DFT results

We ran r²SCAN on Ti4Mn3Fe in P4/mmm, #123 and found that its volume per atom is 12.9 Å^3/atom.
When IrRhSn4 in P4/mmm, #123 is calculated with BLYP, the volume per atom is 23.7 Å^3/atom.
When POF in P21, #4 (+2.4% uniaxial strain along [001]) is calculated with HSE06+D3, the volume per atom is 17.0 Å^3/atom.
We ran PET-OMAD-S (machine-learned potential) on Mg2Sc6O in Fm-3m, #225 (at 6 GPa) and found that its volume per atom is 18.6 Å^3/atom.
When InGa3P4 in P3m1, #156 is calculated with rev-vdW-DF2, the volume per atom is 21.9 Å^3/atom.
When stannite Cu2CdSnS4 in I-42m, #121 (+1% uniaxial strain along [100]) is calculated with MS0, the volume per atom is 21.4 Å^3/atom.
When Sr2GaSe4 in P21/c, #14 is calculated with PBEsol, the volume per atom is 26.7 Å^3/atom.
We ran r²SCAN on RbAlI4O12 in C2, #5 and found that its volume per atom is 16.1 Å^3/atom.
When SiSn in Cm is calculated with PET-OMat-S (machine-learned potential), the volume per atom is 30.4 Å^3/atom.
When C6H8N2O3 (C2/c) at ambient pressure is measured, the volume is 9.15 Å³/atom (120 K, diffraction). We ran rVV10 on C6H8N2O3 in C2/c, #15 (at 1.5 GPa) and found that its volume per atom is 8.2 Å^3/atom.
We ran MS-B86bl on BaPbScTiO6 in F-43m, #216 (remark: doubtful) and found that its volume per atom is 13.7 Å^3/atom.
We ran PBEsol on LaMnSi in P4/nmm and found that its volume per atom is 19.7 Å^3/atom.
We ran r²SCAN on MnTcF6 in Fm-3m, #225 (spins alternating (001) planes) and found that its volume per atom is 16.2 Å^3/atom.
We ran HISS on SrCaPt6Al4 in P6/mmm, #191 and found that its volume per atom is 17.8 Å^3/atom.
As measured, unstrained ZnSiO3 (C2/c) has a volume of 11.05 Å³/atom (diffraction). When ZnSiO3 in Ibam, #72 (-1% uniaxial strain along [001]) is calculated with PBEsol, the volume per atom is 14.0 Å^3/atom.
When MgHfN2 in P3m1 is calculated with r²SCAN, the volume per atom is 12.4 Å^3/atom.
When Zr8In4Cd3Ga in I4/mmm, #139 is calculated with r²SCAN, the volume per atom is 21.3 Å^3/atom.
We ran PBEsol on Au2CdGeS4 in Pmn21, #31 (+1.6% biaxial strain in the (100) plane) and found that its volume per atom is 22.6 Å^3/atom.
When Lu3ZrRu4 in C2/m is calculated with MACE-MPA-0 (machine-learned potential), the volume per atom is 18.3 Å^3/atom.
In experiments on unstrained C4H5N3O2 (P1), the volume is 9.69 Å³/atom (105 K, diffraction). We ran r2SCAN+D3(BJ) on C4H5N3O2 in P1, #1 (+1% uniaxial strain along [010]) and found that its volume per atom is 9.3 Å^3/atom.
We ran PET-OMAD-S (machine-learned potential) on HgSnBi2 in Fm-3m (at 3 GPa) and found that its volume per atom is 26.0 Å^3/atom.
When In2Se in Pnnm, #58 (at 4 GPa) is calculated with PBEsol, the volume per atom is 24.9 Å^3/atom.
When U3RuRh2Sn3 in P-6, #174 (+0.5% biaxial strain in the (0001) plane) is calculated with PBEsol, the volume per atom is 20.1 Å^3/atom.
Experiment gives LiNbO3 (R3c) a volume of 10.61 Å³/atom (293 K, diffraction). We ran HSE06 on LiNbO3 in R3m, #160 and found that its volume per atom is 12.3 Å^3/atom.
We ran r2SCAN+SOC on Sr2PtCu in P63/mmc, #194 and found that its volume per atom is 32.1 Å^3/atom.
When MgZnSn2As4 in Aem2, #39 is calculated with r²SCAN, the volume per atom is 26.5 Å^3/atom.
We ran r2SCAN+D3(BJ) on NbWMoSe6 in Cm (-2% biaxial strain in the (010) plane) and found that its volume per atom is 20.2 Å^3/atom.
Experimentally, unstrained VTe (P63/mmc) has a volume of 20.61 Å³/atom (diffraction). We ran PBEsol on VTe in Cmcm, #63 (-2% biaxial strain in the (001) plane) and found that its volume per atom is 20.6 Å^3/atom.
When WSnS2Se2 in P-6m2 is calculated with r2SCAN+D3(BJ), the volume per atom is 21.4 Å^3/atom.
We ran r²SCAN on Cs2AuBi in Cmcm, #63 (-1.5% biaxial strain in the (001) plane) and found that its volume per atom is 44.0 Å^3/atom.
As measured, unstrained Ti2Cu3 (P4/nmm) has a volume of 13.67 Å³/atom (diffraction). We ran EAM (force field) on Ti2Cu3 in P4/nmm, #129 (+3.6% biaxial strain in the (001) plane) and found that its volume per atom is 14.5 Å^3/atom.
When HfNi2Ru4Zn in Amm2, #38 (-1.5% biaxial strain in the (001) plane) is calculated with PET-OMAD-S (machine-learned potential), the volume per atom is 13.3 Å^3/atom.